Crystal & Space group & System & measured & Method & V/N [Å³/atom] \\
\hline
wolframite-type MgWO4 & - & +0.8% biaxial strain in the (001) plane & unstrained MgWO4 (P2/c): volume = 10.98 Å³/atom (diffraction) & GGA-PBEsol & 11.1 \\
ZrV3P2 & I4mm, tetragonal & - & - & PET-OMat-S (machine-learned potential) & 14.2 \\
Cu2CdSiSe2Te2 & C2, monoclinic & - & - & r2SCAN meta-GGA & 25.1 \\
MgS2 & R-3m, rhombohedral & - & - & MS0 & 20.4 \\
BaSrSe2O8 & R-3, rhombohedral & - & - & GGA-PBEsol & 15.6 \\
MnGa2S4 & I-4 & +1.5% biaxial strain in the (001) plane & unstrained MnGa2S4 (C2/c): volume = 20.77 Å³/atom (diffraction) & GGA-PBEsol & 21.3 \\
ordered Sr1.75Ca0.25As & R3m, rhombohedral & - & - & r2SCAN meta-GGA & 44.1 \\
Zn3HgSe4 & Amm2 & - & - & PET-MAD-S 1.6 (machine-learned potential) & 25.7 \\
CaO2 & Immm, orthorhombic & at 10 GPa & - & r2SCAN-L & 11.7 \\
YHfTiIr2 & F222, orthorhombic & - & - & optB88-vdW & 20.5 \\
HfRuIrAl & F-43m, cubic & - & - & r2SCAN+rVV10 & 15.1 \\
Ca6SnO8 & Fm-3m, cubic & at 3 GPa & - & GGA-PBEsol & 13.9 \\